Calculated properties

formula, symmetry, case, functional, remark, result, measured
AlAu, "P63/mmc, hexagonal", lattice parameters set to AuSn values, OFR2, -, D(E) averaged from about 0.2 eV below to about 0.2 eV above EF 0.521 states/eV per atom; Fermi velocity averaged over the Fermi surface 8.404 10⁵ m/s, -
Cl6Cs2HgPb, "Fm-3m, cubic", -, HSE, -, calculated energy gap 2.21 eV, -
Al2GdZn2, "I4/mmm, tetragonal", -, PBEsol+U+SOC, -, D(E) averaged from about 0.2 eV below to about 0.2 eV above EF 0.262 states/eV per atom; largest local spin magnetic moment μ_spin 6.890 μ_B; largest orbital moment magnitude on any atom 0.002 μ_B, -
MnSn, "P6/mmm, hexagonal", -, HSE, doubtful, V/N 22.7 Å³ per atom, -
Cu3Pt, "Pm-3m, cubic", at a pressure of 3 GPa, LDA (VWN), doubtful, Fermi velocity averaged over the Fermi surface 5.539 10⁵ m/s, -
ClFSn, "P4/nmm, tetragonal", -, DD-PBE0, -, calculated energy gap 3.50 eV, -
Al4NP2As, Pm, on the lattice of Ga4NP2As, HSE, -, calculated energy gap 0.48 eV, -
CdN2Si, "I-42d, tetragonal", -, GGA-PBEsol, -, crystallographic density Dx 5.978 g/cm³; mean nearest-neighbour distance 1.878 angstrom; lattice parameter a 4.767 angstrom; cell parameter along the c axis 8.238 angstrom; mean separation ⟨d⟩ between nitrogen and its 4 closest neighbors 2.005 angstrom, -
Se4SnTaTe2Zr, "Cm, monoclinic", -, HISS, -, calculated energy gap 0.00 eV, -
As4CdGeIn2, "I-42m, tetragonal", -, DFT-LDA, -, c44 38.92 GPa; Poisson's ratio (Voigt–Reuss–Hill average) 0.296; longitudinal wave velocity of the polycrystalline aggregate 4.203 km s⁻¹; polycrystalline transverse sound velocity 2.262 km s⁻¹; Debye characteristic temperature from elastic data 253.9 K, -
FeMnNb4Ta4, "Cmmm, orthorhombic", +1.6% [010] uniaxial strain, r²SCAN, doubtful, E(ε) − E(0) 3.489 meV per atom, -
Zr3GeO8, Pmmm, -, HSE, -, K0 220 GPa, -
Hg2MgTe3, "Cmc21, orthorhombic", -, r2SCAN+D4, -, hole eff. mass (directional harmonic avg.) 0.201 mₑ, -
Lu2O2Te, "P-3m1, trigonal", ε_biax = -0.5% in the (10-10) plane, HSE, -, V/N 17.8 Å³ per atom, -
Tl5Br3I2, C2/m, -, r²SCAN, doubtful, hole eff. mass (directional harmonic avg.) 0.504 mₑ, -
BiGaO2S, "P4mm, tetragonal", -, DFT-LDA, without LO-TO splitting, highest Γ-point phonon frequency 528 1/cm, -
Cd3Mg3Se2Te4, "P3m1, trigonal", ε_biax = -0.5% in the (0001) plane, r²SCAN, -, E(ε) − E(0) 0.361 meV per atom; direction-averaged in-plane stress σip (positive for tension) -0.366 GPa, -
Mg3Pb3Se5Te, "P3m1, trigonal", lattice parameters set to Mg3Cd3Se5Te values, PBEsol0+SOC, -, calculated minimum direct band gap 1.792 eV, -
AlGaS4Sr, "P4/nbm, tetragonal", -, Hartree-Fock, -, c33 121.8 GPa; c44 19.02 GPa; Poisson's ratio (Voigt–Reuss–Hill average) 0.242; longitudinal wave velocity of the polycrystalline aggregate 4.641 km s⁻¹; polycrystalline transverse sound velocity 2.706 km s⁻¹; Debye characteristic temperature from elastic data 300.4 K, -
LaAlSi, P-6m2, on the lattice of LaAlGe, AM05+SOC, -, D(E) averaged from about 0.2 eV below to about 0.2 eV above EF 0.196 states/eV per atom, -
KZnP, P-6m2, -, RPA@r2SCAN, -, ΔHf -0.55 eV atom⁻¹, -
O4W2Zn, "Fd-3m, cubic", ε_biax = -2.25% in the (111) plane, GGA-PBEsol, without LO-TO splitting, highest Γ-point phonon frequency 754 1/cm, -
BaMo2O6Pb, "Fm-3m, cubic", -, GGA-PBEsol, -, D(E) averaged from about 0.4 eV below to about 0.4 eV above EF 0.388 states/eV per atom; G_VRH 78.53 GPa; modulus of elasticity (Hill average) 208.7 GPa; ω_max(Γ) of the simulation cell 659.6 1/cm; Poisson's ratio (Voigt–Reuss–Hill average) 0.328; longitudinal wave velocity of the polycrystalline aggregate 6.102 km s⁻¹, -
Al3P2As, P-4m2, at 2 GPa, r²SCAN, -, volume strain εV -2.196 %, -
CuSiO3, Pmma, -, DFT-LDA, not the ground state; doubtful: it relaxed to a cell whose proportions differ from the given one's by over 8%, V/N 10.5 Å³ per atom, CuSiO3 (R-3): volume = 15.50 Å³/atom (diffraction)
AgPt5Si, "P4/mmm, tetragonal", -, MS-PBEl, -, calculated energy gap 0.00 eV, -
HfIn2, "P4/mmm, tetragonal", -, r2SCAN+D3(BJ), -, "D(E) averaged from about 0.2 eV below to about 0.2 eV above EF 0.626 states/eV per atom; Fermi velocity averaged over the Fermi surface 5.789 10⁵ m/s; free-carrier plasma energy averaged over all directions 5.416 eV; bare in-plane plasma frequency ωp,ab 5.786 eV; Drude plasma energy ħω_p along the c axis 4.587 eV; ρ0λ averaged over transport directions 11.40 10⁻¹⁶ Ω m²", -
B2GaInP3Sb, "Cm, monoclinic", lattice parameters set to InGaB2As3Sb values, r²SCAN, -, lowest zone-center optical phonon frequency (negative if imaginary) 56.05 1/cm, -
Pb2SnTe4Zn, "P2/m, monoclinic", -, r2SCAN+SOC, doubtful: it includes the strain energy of another functional's geometry, ΔHf -0.29 eV atom⁻¹, -
AsCdNaO4, "I-4, tetragonal", -, GGA-PBEsol, -, calculated energy gap 2.43 eV, -
Cd2MgS3, "I-4m2, tetragonal", -, r²SCAN, -, G_VRH 18.32 GPa; modulus of elasticity (Hill average) 49.95 GPa; c11 92.16 GPa; c12 37.23 GPa; c13 54.22 GPa, -
Pd3Pt2, "I4/mmm, tetragonal", ε_biax = +0.5% in the (110) plane, HSE, -, V/N 15.0 Å³ per atom, -